DFT results

TlPb₂Te₄ (thallium lead telluride) (No. 164) was studied in r²SCAN+rVV10, where its average volume per atom equals 34.1 Å³ per atom.

Nb2O3 (C2/c) was studied in r2SCAN, where its average volume per atom equals 11.6 Å³ per atom.

Cs₂VAs₂ (cesium vanadium arsenide) (No. 72) was studied in r²SCAN+rVV10, where its average volume per atom equals 35.2 Å³ per atom.

W₃MnB₄ (tungsten manganese boride) (No. 25) (NM calculation) was studied in r2SCAN, where its average volume per atom equals 9.8 Å³ per atom.

InOH (No. 31) was studied in rev-vdW-DF2, where its average volume per atom equals 14.9 Å³ per atom.

Within r²SCAN+rVV10, SBr3Cl (I-43m) is found to have an average volume per atom of 27.9 Å³ per atom.

LaOs₃Si₂ (lanthanum osmium silicide) (No. 191) was studied in r2SCAN, where its average volume per atom equals 16.9 Å³ per atom.

Within HSEsol, BaAl₂Se₄ (barium aluminum selenide) (No. 125) is found to have an average volume per atom of 28.0 Å³ per atom.

Within HSEsol, K₃Ag₃As₂ (potassium silver arsenide) (No. 166) is found to have an average volume per atom of 27.2 Å³ per atom. Experiment gives it a volume of 27.64 Å³/atom (diffraction).

intermetallic Na₂ZnSn₅ (No. 5) was studied in r2SCAN, where its average volume per atom equals 28.4 Å³ per atom.

Within r2SCAN, MgAl2Se4 (P3m1) is found to have an average volume per atom of 23.3 Å³ per atom.

LaRuIrO6 (P312) was studied in r2SCAN, where its average volume per atom equals 13.6 Å³ per atom.

Li₃Mo₂N₄ (lithium molybdenum nitride) (No. 26) was studied in r2SCAN, where its average volume per atom equals 9.2 Å³ per atom.

Within r²SCAN+U+rVV10, NaNiPO₄·3H₂O (No. 143) is found to have an average volume per atom of 8.2 Å³ per atom.

TaNiGe (tantalum nickel germanide) (No. 62) was studied in r2SCAN, where its average volume per atom equals 14.0 Å³ per atom.

Nd₂MgTe₄ (neodymium magnesium telluride) (No. 227) was studied in PBE, where its average volume per atom equals 37.9 Å³ per atom.